FeSi2Zr2(100) slab (space group P4/mbm), t_film = 9.2 Å
functional: LDA
remark: doubtful: it includes the strain energy of another functional's geometry
specific surface energy: 2.46 J/m²

ordered Hf0.375Zr0.625N (space group P-1), N-site O (ON) (site 2 of 4), 1-in-16 replacement
functional: PBEsol
density of states within about 0.4 eV of the Fermi energy: 0.309 states/eV per atom

N5Zr4, (100)-oriented film, thickness of about 11 Å, with substitution of the outermost N by C
functional: SOGGA
vacuum work function: 3.06 eV

orthorhombic TiNiSi (space group Pnma)
functional: PBEsol
V/N: 12.8 A^3/atom
measured: volume = 13.19 Å³/atom (diffraction)

ordered In0.5Al0.5N(100) slab (space group Pna2_1), t_film = 8.6 Å
functional: PET-OMat-S (machine-learned potential)
specific surface energy: 1.58 J/m²

Ag2AuPt(010) slab (space group C2/m), t_film = 8.5 Å
functional: PET-MAD-S 1.6 (machine-learned potential)
specific surface energy: 1.32 J/m²

Cu2In3Mg3Rh(10-10) slab (space group P-62m), t_film = 6.6 Å
functional: HISS
remark: doubtful: it includes the strain energy of another functional's geometry
specific surface energy: 0.89 J/m²

In3AlAs4 (space group P3m1), (11-20) surface, 6.3 Å film
functional: PBEsol
specific surface energy: 0.55 J/m²